AlNi2Mn (#65), constrained to the MnPt2Al lattice by LDA -> density of states within about 0.2 eV of the Fermi level 0.592 states/eV per atom, mean Fermi velocity 3.663 10⁵ m/s, spin polarisation near the Fermi level -2.92 %, largest spin moment on one atom 3.557 μB
GaTlF6 (#148) by r2SCAN -> mean electron effective mass 0.57 m_e
alpha-PbO2-type germanium dioxide (#60) by r2SCAN+D3(BJ) -> calculated smallest direct gap 2.912 eV; vs experimental value: GeO2 (rutile, P42/mnm): band gap 4.68 eV (10 K, optical absorption)
FeCaSi2 (#63) by r2SCAN -> volume 17.6 Å³/atom
RhLuNaSb (#93) by r2SCAN -> density of states within about 0.4 eV of the Fermi level 0.343 states/eV per atom, energy relative to the F-43m order 177.9 meV/atom
Sc2Sr2O5 (#123), -0.75% (100) biaxial strain by HSE06 -> lattice constant c 7.793 Å, density 4.449 g/cm³, mean distance to the nearest neighbour 2.171 Å, shortest distance from Sc to its first shell of neighbours 1.945 Å, longest distance from Sc to its first shell of neighbours 2.070 Å, strain normal to the (100) plane 0.927 %
WTaC2 (#44), constrained to the TaWN2 lattice by r2SCAN -> mean distance to the nearest neighbour 2.183 Å, mean distance from the C site to its 6 nearest neighbours 2.206 Å
rhombohedral antimony telluride, sheared by +1.2% between the [11-20] and [1-100] axes by evGW0@r2SCAN -> calculated band gap 0.34 eV; vs experimental value: unstrained Sb2Te3 (rhombohedral, R-3m): band gap 0.3 eV